tetragonal Ta3GeO8 (I-42m, no. 121) by MACE-MPA-0 (machine-learned potential) → heat of formation -2.51 eV atom⁻¹
monoclinic CrNbS2Se2 (P2/m, no. 10) by rev-vdW-DF2 → heat of formation -0.80 eV atom⁻¹
CsCl-type RuTi by PBE → heat of formation -0.75 eV atom⁻¹; vs expt.: formation enthalpy = -154 kJ/mol (calorimetry)
In2Ga6P6SbAs (P1) by PBEsol+D3(BJ) (remark: doubtful: it includes the strain energy of another functional's geometry) → heat of formation -0.23 eV atom⁻¹
spinel CdFe2O4 by PBE (remark: doubtful) → heat of formation -1.15 eV atom⁻¹; vs expt.: formation enthalpy = -1065 kJ/mol (298 K)
BaSrHfTiO6 (Pmm2) by PBEsol → heat of formation -3.31 eV atom⁻¹
orthorhombic Pd2Ga (Pnma, no. 62) by PET-OMAD-S (machine-learned potential) → heat of formation -0.67 eV atom⁻¹; vs expt.: formation enthalpy = -193 kJ/mol (give or take 0.021, by high-temperature direct synthesis calorimetry)
GeBi2Te4 (R-3m), sheet, 1 layer by rev-vdW-DF2 → heat of formation -0.14 eV atom⁻¹
orthorhombic CoNi2Al2 (Imm2, no. 44) by PBE → heat of formation -0.26 eV atom⁻¹
orthorhombic Li2Ge2O5 (Ccc2, no. 37) by SevenNet-0+D3(BJ) (machine-learned potential) → heat of formation -1.94 eV atom⁻¹
monoclinic ordered Sb2Se1.5Te1.5 (Pm, no. 6) by r²SCAN (remark: doubtful: it includes the strain energy of another functional's geometry) → heat of formation -0.16 eV atom⁻¹
GaAlPSb (P2221) by MACE-MPA-0 (machine-learned potential) → heat of formation -0.29 eV atom⁻¹
In3GaTe2SeS, nanosheet by PBE → heat of formation -0.43 eV atom⁻¹
delta-GaSe (P63mc, no. 186), nanosheet, number of layers: 1 by PBE+D3(BJ) → heat of formation -0.51 eV atom⁻¹
tetragonal Cs5KTe2H2 (I4/mmm, no. 139) by PBEsol → heat of formation -0.70 eV atom⁻¹
tetragonal LiGaO2 (P4/mmm, no. 123) by RPBE+D3 (remark: doubtful: it includes the strain energy of another functional's geometry) → heat of formation -1.83 eV atom⁻¹